DFT results

Ge2SbGaTe5 (space group P3m1, trigonal) (under biaxial strain of -4.5% in the (0001) plane) was studied in DFT-LDA, where its cell volume per atom equals 25.2 A^3/atom.

Si3C2Sn (space group P3m1, trigonal) (under biaxial strain of +2.4% in the (0001) plane) was studied in r2SCAN meta-GGA, where its cell volume per atom equals 16.4 A^3/atom.

Within DFT-LDA, Al3GaO6 (space group R3, rhombohedral) is found to have a cell volume per atom of 8.7 A^3/atom.

Within r2SCAN meta-GGA, LiAgSbNbO6 (space group R3, rhombohedral) is found to have a cell volume per atom of 11.4 A^3/atom.

Within PET-MAD-S 1.6 (machine-learned potential), Ba2Zn3As2O2 (space group I4/mmm, tetragonal) (under biaxial strain of -1.5% in the (100) plane) is found to have a cell volume per atom of 18.8 A^3/atom.

Within DFT-LDA, VTiSi2 (space group Cmmm, orthorhombic) (uniaxial [001] strain of +3%) is found to have a cell volume per atom of 13.2 A^3/atom.

Experiment gives ThHg2 (P63/mmc) a volume of 25.12 Å³/atom (diffraction). ThHg2 (space group P6_3/mmc, hexagonal) was studied in r2SCAN meta-GGA, where its cell volume per atom equals 25.9 A^3/atom.

Within GGA-PBEsol, Pb2CrReO6 (space group Fm-3m, cubic) (remark: doubtful) is found to have a cell volume per atom of 12.0 A^3/atom.

TaCo6Ge6 (space group P6/mmm, hexagonal) (uniaxial [1-100] strain of -2%) was studied in GGA-PBE, where its cell volume per atom equals 12.9 A^3/atom.

In experiments on unstrained TiO2 (P42/mnm), the volume is 10.41 Å³/atom (diffraction). TiO2 (space group Fd-3m, cubic) (uniaxial [001] strain of -1.6%) was studied in PET-MAD-S 1.6 (machine-learned potential), where its cell volume per atom equals 24.1 A^3/atom.

CdZrO3 (space group R3c, rhombohedral) (under biaxial strain of +0.5% in the (10-10) plane) was studied in GGA-PBEsol, where its cell volume per atom equals 13.0 A^3/atom.

Within PET-MAD-S 1.6 (machine-learned potential), Mg10Al3Tl (space group Cm) is found to have a cell volume per atom of 21.6 A^3/atom.